Compound & Symmetry & System & experiment & Method & Remark & Result \\
\hline
SnHfSiO6 & P2 & - & - & RPBE & - & formation energy per atom -2.29 eV per atom \\
3R-tungsten(IV) sulfide & #160 & - & optical gap = 2.07 eV (3R) & DFT-r2SCAN & - & theoretical energy gap 1.01 eV \\
HfZr3NbC3N2 & Imm2 & - & - & PET-MAD-S 1.6 (machine-learned potential) & - & mean atomic volume 12.3 A^3/atom \\
hexagonal KHgSb(11$\bar{2}$0) & #194 & 7.2 Å thin film & - & DFT-PBE & - & IP 3.87 eV \\
trigonal WMoS$_{3}$Se & #156 & neutral antisite Se on the S sublattice (site 2 of 3), relative to the pure elements, supercell of 24 atoms & - & DFT-PBE & doubtful: it includes the strain energy of another functional's geometry & energy of formation 0.50 eV \\
zinc-blende ZnSe & F-43m & - & band gap = 2.6 eV (0 K) & revPBE & - & theoretical energy gap 1.18 eV \\
wurtzite carborundum & - & substitutional P on the C site, 1 out of 24 & undoped SiC (2H, P63mc): band gap = 3.2 eV & PBE0 & - & theoretical width of the largest electronic gap close to E$_{F}$ 3.031 eV; theoretical energy separation between the highest filled and lowest empty states 0.000 eV \\
NiAl$_{2}$ & - & slab cut parallel to the (001) plane, film thickness ca. 12 Å, Miller indices {001} referred to the underlying tetragonal lattice & - & DFT-r2SCAN & - & average DOS within approximately ±0.2 eV of the Fermi level 0.444 states/eV per atom \\
orthorhombic NbW$_{3}$(010) & #65 & 9.0 Å thin film & - & revPBE & doubtful & average DOS within approximately ±0.2 eV of the Fermi level 0.668 states/eV per atom \\
monoclinic Na$_{3}$AsS$_{2}$Se$_{2}$ & #4 & - & - & PET-OMAD-S (machine-learned potential) & - & bulk modulus K 24 GPa \\
PtAsBr & P3m1 & sheet, 3 layers & - & DFT-PBE & doubtful: the smearing may have much effect on the result & IP 5.40 eV \\
CsCl-type LiPb(110) & - & 7.6 Å thin film & - & DFT-r2SCAN & - & work function φ 3.99 eV \\
zinc-blende MgSe & F-43m & - & band gap = 4.05 eV (zinc blende, 300 K) & DFT-HSE06 & - & theoretical width of the largest electronic gap close to E$_{F}$ 3.653 eV; theoretical energy separation between the highest filled and lowest empty states 3.653 eV \\
rhombohedral diindium trisulfide(0001) & #167 & 5.9 Å thin film & bulk In2S3 (beta, tetragonal, I41/amd): band gap = 2.0 eV (single crystal, optical absorption) & HSE06@PBE & - & theoretical energy gap 2.28 eV \\
trigonal TaNbC & #156 & neutral B interstitial defect, relative to the pure elements, supercell of 27 atoms & - & DFT-PBE & - & energy of formation -0.32 eV \\
orthorhombic Sb$_{4}$S$_{3}$Se$_{3}$ & #31 & freestanding sheet, 1-layer-thick film & - & r2SCAN+D3(BJ) & doubtful & IP 5.59 eV \\
trigonal thallium thiogallate & #156 & freestanding sheet, 2-layer-thick film & - & DFT (LDA) & doubtful & electron affinity (EA) 6.36 eV \\
zinc blende titanium(IV) carbide & - & neutral Ti vacancy, simulation box of 32 atoms & - & DFT-r2SCAN & - & total spin magnetic moment of the cell 2 Bohr magnetons; largest local magnetic moment (spin contribution) 0.192 Bohr magnetons \\
monoclinic Si$_{5}$C$_{3}$Sn$_{2}$ & #8 & - & - & PET-OMat-S (machine-learned potential) & - & bulk modulus K 90 GPa \\
cubic strontium nickel tungstate & #225 & - & Sr2NiWO6 (I4/m): volume = 12.22 Å³/atom (diffraction) & DFT-PBEsol & - & mean atomic volume 12.1 A^3/atom \\
triclinic Ga$_{4}$Te$_{5}$S & #1 & - & - & DFT-PBE & - & mean atomic volume 31.7 A^3/atom \\
orthorhombic TiNbSi$_{4}$(010) & #38 & 5.3 Å thin film & - & DFT-PBE & - & ⟨d$_{NN}$⟩ 2.495 Å; film thickness t from the outermost nuclear positions 3.825 Å; minimum atomic pair distance r$_{min}$ 2.380 Å \\
tetragonal LaFe$_{2}$P$_{2}$(101) & #139 & 7.1 Å thin film & - & DFT-PBEsol & doubtful & ⟨d$_{NN}$⟩ 2.343 Å; film thickness t from the outermost nuclear positions 6.045 Å; minimum atomic pair distance r$_{min}$ 2.137 Å \\
Ga5P2NAs2 & Pm & - & - & PET-OMat-S (machine-learned potential) & - & formation energy per atom -0.25 eV per atom \\
orthorhombic K$_{4}$NaCl$_{5}$(010) & #71 & 9.2 Å thin film & - & DFT (LDA) & doubtful: it includes the strain energy of another functional's geometry & surface energy σ 0.21 J/m2 \\
orthorhombic Ge$_{2}$SSe & #26 & freestanding sheet, 3-layer-thick film & - & HSE06@PBE & doubtful & electron affinity (EA) 3.23 eV \\
Ca3MgF8 & Pm-3m & - & - & vdW-DF-cx & - & mean atomic volume 12.8 A^3/atom \\
cubic Li$_{2}$AuSn(110) & #216 & 9.1 Å thin film & - & PBE+D3 & doubtful: it includes the strain energy of another functional's geometry & surface energy σ 1.05 J/m2 \\
hexagonal Pt$_{2}$Si$_{3}$ & #194 & - & - & DFT-PBEsol & - & theoretical energy gap 0.00 eV \\
monoclinic SnSi$_{5}$C$_{6}$ & #8 & neutral antisite Si on the C sublattice (site 1 of 6), simulation box of 24 atoms & - & DFT-r2SCAN & - & mean radial shift ⟨Δr⟩ of the defect's first neighbours (negative if inward) 0.212 Å; maximum host-atom displacement 0.287 Å \\
monoclinic Mg$_{3}$CdHg$_{2}$Zn$_{2}$Te$_{8}$ & #5 & - & - & PET-OMat-S+D3(BJ) (machine-learned potential) & - & polycrystalline transverse sound velocity 1.595 km s⁻¹; θ$_{D}$ from the mean sound velocity 167.3 K \\
Mg2ZnO3 & P-3m1 & neutral O vacancy (next to 3 Mg and 3 Zn), 24-atom cell & - & B3LYP+D3(BJ) & - & theoretical width of the largest electronic gap close to E$_{F}$ 3.373 eV; theoretical energy separation between the highest filled and lowest empty states 3.373 eV \\